Calculated properties

formula & space group & system & experimental value & functional & remark & result \\
\hline
tetragonal Ce1 Ga6 Pd1 & P4/mmm & -3% biaxial strain in the (100) plane & - & SevenNet-0 (machine-learned potential) & - & volume 18.8 Å³/atom \\
orthorhombic La1 Na1 O6 Ti2 & Amm2 & +2.4% biaxial strain in the (010) plane, other dimensions held & - & GGA-PBE & - & electron effective mass 0.94 m_e \\
orthorhombic Cu2 In3 Ni2 Sn1 & Pmm2 & - & - & PET-OMat-S (machine-learned potential) & - & formation energy -0.02 eV/atom \\
rhombohedral Mg1 O6 Si2 Zn1 & R3 & +1.5% biaxial strain in the (10-10) plane & - & GGA-PBEsol & - & volume 9.1 Å³/atom \\
CsCl-type PdIn & - & - & - & GGA-PBE & - & density of states within about 0.2 eV of the Fermi level 0.389 states/eV per atom; mean Fermi velocity 9.165 10⁵ m/s \\
Ga5AlAs6 & Pm & on the lattice of Ga5AlP6 & - & HSE06@PBE & - & calculated smallest direct gap 1.834 eV \\
spinel CoRh2O4 & - & -1% biaxial strain in the (001) plane & - & GGA-PBEsol & - & volume 10.6 Å³/atom \\
Nb1 S2 Te2 W1 & - & freestanding sheet, +0.5% biaxial strain in its plane & - & r²SCAN & - & density of states within about 0.2 eV of the Fermi level 0.548 states/eV per atom \\
tetragonal Al1 Ga2 P3 & I-4m2 & at 4 GPa & - & PBE0@PBE & - & calculated smallest direct gap 3.127 eV \\
trigonal Cd1 Mg1 O3 Zn1 & P3m1 & - & - & GGA-PBEsol & - & shear modulus (Hill average) 28.81 GPa; Young's modulus (Hill average) 79.99 GPa; elastic constant C11 164.7 GPa; elastic constant C12 90.17 GPa; elastic constant C13 87.62 GPa \\
InGa4PSb4 & R3m & +1% biaxial strain in the (10-10) plane & - & GGA-PBEsol & - & lattice constant c 53.27 Å; density 5.339 g/cm³; mean distance to the nearest neighbour 2.610 Å; shortest distance from In to its first shell of neighbours 2.551 Å; longest distance from In to its first shell of neighbours 2.747 Å; strain normal to the (10-10) plane -0.720 % \\
monoclinic Pb8 Se1 Te7 & C2/m & - & - & PET-MAD-S 1.6 (machine-learned potential) & - & lowest optical phonon at the zone centre (negative if imaginary) 22.06 cm⁻¹ \\
trigonal F6 Ir1 K2 & P-3m1 & - & - & AM05 & - & density of states within about 0.2 eV of the Fermi level 0.812 states/eV per atom; spin polarisation near the Fermi level -95.82 %; largest spin moment on one atom 0.679 μB \\
cubic Al1 C1 Ni3 & Pm-3m & - & - & r²SCAN & doubtful: the average over energy may be far from the value at the Fermi level itself, and can even change the other way & density of states within about 0.2 eV of the Fermi level 0.389 states/eV per atom \\
rhombohedral Mo1 S4 W1 & R3m & - & - & PBE+D3(BJ) & - & lattice constant a 3.155 Å; lattice constant c 36.09 Å; density 6.535 g/cm³; mean distance to the nearest neighbour 2.403 Å \\
orthorhombic Si1 Sn1 & Imm2 & - & - & r²SCAN & - & volume 28.6 Å³/atom \\
AgCuIn2Se2S2 & P-4 & -0.8% biaxial strain in the (100) plane & - & GGA-PBE & - & energy relative to the unstrained cell 0.621 meV/atom; mean in-plane stress, positive in tension -0.421 GPa \\
hexagonal Al1 Hf1 N3 Ti3 & P-6m2 & - & - & rVV10 & - & volume 12.2 Å³/atom \\
tetragonal Hf2 O8 Ti1 Zr1 & P-4m2 & - & - & r2SCAN+rVV10 & - & calculated band gap 2.76 eV \\
orthorhombic Hf1 O6 Sr2 Ti1 & Amm2 & +4.5% shear strain between [001] and [100] & - & MACE-MPA-0 (machine-learned potential) & - & energy relative to the unstrained cell 6.650 meV/atom; shear stress 3.541 GPa \\
cubic Au3 Zn1 & Pm-3m & - & - & r2SCAN+rVV10 & - & density of states within about 0.2 eV of the Fermi level 0.300 states/eV per atom; mean Fermi velocity 10.58 10⁵ m/s \\
K4GeCS6 & P-62m & - & - & GGA-PBE & - & formation energy -0.72 eV/atom \\
cubic In1 P1 & Pa-3 & on the lattice of InAs & unstrained In1 P1 (zinc blende (B3), F-43m): highest zone-centre phonon = 306.9 cm⁻¹ (confocal micro-Raman) & r²SCAN & without LO-TO splitting & highest zone-center phonon 291 cm-1 \\
tetragonal Cr1 N1 & I4/mmm & at 5 GPa & - & r²SCAN & - & magnetic moment 0.00 μB/atom \\
rock-salt CaS & - & +1% uniaxial strain along [001] & unstrained CaS (NaCl structure, Fm-3m): smallest direct gap = 5.34 eV (2 K, at X) & GGA-PBEsol & - & calculated smallest direct gap 3.068 eV \\
tetragonal S8 Ti3 Zr1 & P-4m2 & - & - & GFN1-xTB (tight binding) & doubtful: it relaxed to a cell whose proportions differ from the given one's by over 8%; without LO-TO splitting & highest zone-center phonon 474 cm-1 \\
tetragonal Al1 Co6 W1 & P4/mmm & - & - & GGA-PBEsol & doubtful: it includes the strain energy of another functional's geometry & formation energy -0.16 eV/atom \\
monoclinic Mg1 O4 Zn3 & Pm & +1.5% biaxial strain in the (010) plane & - & GGA-PBEsol & - & volume 12.0 Å³/atom \\
rhombohedral Cr6 O12 Re1 & R-3 & - & - & PBE+U & - & lattice constant a 9.179 Å; lattice constant c 8.255 Å \\
tetragonal Bi2 Eu1 Ni2 & P4/nmm & - & - & PBE+U & - & magnetic moment 0.00 μB/atom \\
rhombohedral La2 Mn1 O6 V1 & R-3 & - & - & GGA-PBE & - & formation energy -2.78 eV/atom \\
monoclinic Ge1 Hf1 N8 Si4 & Pm & -2.4% biaxial strain in the (001) plane & - & GFN1-xTB (tight binding) & doubtful & electron effective mass 3.82 m_e \\